Simulation summary

PBEsol gives monoclinic Sc3Y2AlN6 (space group Cm) a ρ_calc of 4.944 g/cm^3, a mean NN distance of 2.177 Å, a lattice parameter a of 10.68 Å, a lattice constant b of 3.241 Å, a unit-cell edge length c of 9.065 Å and a lattice parameter β (conventional cell) of 114.8 °.
PBEsol gives hexagonal tin dioxide (SnO2) (space group P63/mmc) a ρ_calc of 2.893 g/cm^3, a mean NN distance of 1.915 Å, a lattice parameter a of 6.255 Å, a unit-cell edge length c of 10.21 Å and a mean bond length between the Sn site and its 4 nearest neighbours of 1.915 Å. Experimentally, SnO2 (cassiterite, P42/mnm) has a density of 7 g/cm³ (synthetic).
GW (G0W0@PBE) gives cubic TlCaF3 (space group Pm-3m) a calculated lowest direct band-gap energy E_dir of 6.969 eV.
LDA predicts that face-centered cubic iridium has an atomic volume of 13.9 Å³ per atom. Experiment gives it a volume of 14.15 Å³/atom (diffraction).
PET-OMat-S (machine-learned potential) gives monoclinic HfZrV4N6 (space group C2/m) a formation energy per atom of -1.24 eV per atom.
PBE predicts that rhombohedral ZnTlGaO4 (space group R3m) (uniaxial strain ε = -1% along [11-20]) has a mean lateral strain ε_lat of 0.352 %.
PBE predicts that monoclinic Cu3Al5 (space group Pm) (biaxial ε∥ = -3.6%, (001) plane) has an electronic DOS in a window of about ±0.2 eV centered on the Fermi energy of 0.273 states/eV per atom, an E(ε) − E(0) of 18.24 meV/atom and an average in-plane normal stress (+ tensile, − compressive) of -5.613 GPa.
PBE predicts that monoclinic Li4SiCO6 (space group C2) (remark: doubtful) has a hole effective mass mh* harmonically averaged over directions of 5.338 mₑ.
PBEsol gives monoclinic Pt4TiSi3 (space group Pm) ((010) plane strained biaxially by -2.4%, remaining dimensions unchanged) a mean NN distance of 2.396 Å, a minimum first-shell distance around Pt of 2.348 Å and a longest Pt–X distance (X = first-shell neighbor) of 2.904 Å.
r2SCAN predicts that cubic Ba2ZrPbO6 (space group Fm-3m) (biaxial ε∥ = -1.5%, (111) plane) has a lattice parameter a of 8.438 Å, a ρ_calc of 7.400 g/cm^3, a mean NN distance of 2.257 Å, a minimum first-shell distance around Ba of 2.957 Å, a longest Ba–X distance (X = first-shell neighbor) of 3.016 Å and a lattice strain Δd/d0 of the (111) planes of 1.179 %.
r2SCAN predicts that orthorhombic TiNbO4 (space group Cmmm) has a formation energy per atom of -3.04 eV per atom.
LDA predicts that rhombohedral Al5P4As (space group R3m) has an atomic volume of 20.6 Å³ per atom.